Zr$_2$CoGe [#11] / AM05 / density of states within about 0.2 eV of the Fermi level 0.978 states/eV per atom
NiAl$_2$ [#225] / HISS / highest zone-centre vibration of the computed cell 336.2 cm⁻¹
InAl$_3$N$_3$Sb [#156] / GGA-PBEsol / lowest optical phonon at the zone centre (negative if imaginary) 19.99 cm⁻¹
TiNb$_5$W$_2$Al$_4$ [#107] / GGA-PBEsol / volume 16.3 Å³/atom
Ba2BN2Br [R-3m] / LDA / calculated smallest direct gap 3.074 eV
Ti$_4$SnGeAs$_2$Te$_4$ [#121], under an applied pressure of 4.5 GPa / r2SCAN+D3(BJ) / volume 19.2 Å³/atom
YWN$_3$ [#11] / PET-OMAD-S (machine-learned potential) / formation energy -1.11 eV/atom
Al$_2$Te$_5$ [#36], (001) in-plane biaxial strain of -1% / PET-OMAD-S+D3(BJ) (machine-learned potential) / energy relative to the unstrained cell 0.965 meV/atom / mean in-plane stress, positive in tension -0.573 GPa
ordered CoSi$_{0.75}$Ge$_{1.25}$ [#215] / GGA-PBEsol / volume 13.8 Å³/atom
B$_4$P$_3$Sb [#156], +1% uniaxial strain parallel to [1$\bar{1}$00] / BEEF-vdW / energy relative to the unstrained cell 1.275 meV/atom / uniaxial stress, positive in tension 3.105 GPa
InGa2P2As [I-4m2], at 0.5 GPa / HSE / calculated band gap 1.64 eV
aluminum diboride [#191], +2.4% uniaxial strain parallel to [11$\bar{2}$0] / r²SCAN / density of states within about 0.2 eV of the Fermi level 0.116 states/eV per atom / energy relative to the unstrained cell 8.818 meV/atom / uniaxial stress, positive in tension 13.39 GPa
MnRh$_2$Al$_3$ [#123] / HISS / density of states within about 0.2 eV of the Fermi level 0.200 states/eV per atom / spin polarisation near the Fermi level -36.83 % / largest spin moment on one atom 3.852 μB
Ag$_2$CuVTe$_4$ [#111] / r²SCAN (remark: without LO-TO splitting) / highest zone-center phonon 277 cm-1
rhombohedral bismuth ferrite, (10$\bar{1}$0) in-plane biaxial strain of -1% / PET-OMat-S (machine-learned potential) / energy relative to the unstrained cell 1.323 meV/atom / mean in-plane stress, positive in tension -1.647 GPa
Cr3Si-type Ti$_3$Pt, under an applied pressure of 4.5 GPa / rVV10 / volume 15.8 Å³/atom [experiment: Ti3Pt (Pm-3n) at ambient pressure: volume 15.91 Å³/atom (diffraction)]